MACE-MPA-0+D3(BJ) (machine-learned potential) predicts that Sn2LaTaO6 (space group R-3) has a cell volume per atom of 15.5 Å³/atom.
PET-MAD-S 1.6 (machine-learned potential) predicts that K2AgTaS4 (space group Fddd) has a cell volume per atom of 27.9 Å³/atom. In the lab, it shows a volume of 27.69 Å³/atom (diffraction).
r²SCAN predicts that AlNbO4 (aluminum orthoniobate) (space group I-4m2) has a cell volume per atom of 11.4 Å³/atom.
rev-vdW-DF2 predicts that AlB3N2As2 (space group Pmm2) (at 4 GPa) has a cell volume per atom of 12.6 Å³/atom.
PBE predicts that lanthanum yttrium aluminum oxide (LaYAl2O6) (space group R32) (uniaxial [0001] strain of +1%) has a cell volume per atom of 10.9 Å³/atom.
PBE predicts that ordered PbZr0.5Ti0.5O3 (space group I4mm) has a cell volume per atom of 13.9 Å³/atom.
CHGNet 0.3.0 (machine-learned potential) predicts that GeSc2Se2Te2 (space group Imm2) (uniaxial [001] strain of -1%) has a cell volume per atom of 26.8 Å³/atom.
rev-vdW-DF2 predicts that PdAsSe (space group Immm) (at 20 GPa) has a cell volume per atom of 16.3 Å³/atom. When PdAsSe (P213) at ambient pressure is measured, the volume is 18.87 Å³/atom (diffraction).
SevenNet-0 (machine-learned potential) predicts that AlB3N4 (space group P-43m) (uniaxial [111] strain of +1.5%) has a cell volume per atom of 7.1 Å³/atom.
SevenNet-l3i5 (machine-learned potential) gives ordered PbS0.25Se0.375Te0.375 (space group Pmm2) a cell volume per atom of 31.9 Å³/atom.
PBEsol gives the Ag-Sn compound AgSn2 (space group Fm-3m) a cell volume per atom of 24.8 Å³/atom.
PBE predicts that ordered Zr0.25Ti0.75O2 (space group C222) (uniaxial [010] strain of +1.5%) has a cell volume per atom of 12.5 Å³/atom.
PBE predicts that niobium boride (Nb3B4) (space group Immm) ((001) biaxial strain, ε = -3%) has a cell volume per atom of 10.1 Å³/atom. Experiment gives unstrained Nb3B4 (Immm) a volume of 10.97 Å³/atom (diffraction).
r²SCAN gives rock-salt InSb (space group Fm-3m) a cell volume per atom of 28.2 Å³/atom. Experimentally, InSb (F-43m) has a volume of 34.12 Å³/atom (diffraction).
PBEsol predicts that the Fe-Co-Ni compound Fe2CoNi (space group P4/mmm) has a cell volume per atom of 10.7 Å³/atom.
PBE gives yttrium scandium aluminum oxide (Y2ScAlO6) (space group P-6m2) ((0001) biaxial strain, ε = +1%) a cell volume per atom of 13.0 Å³/atom.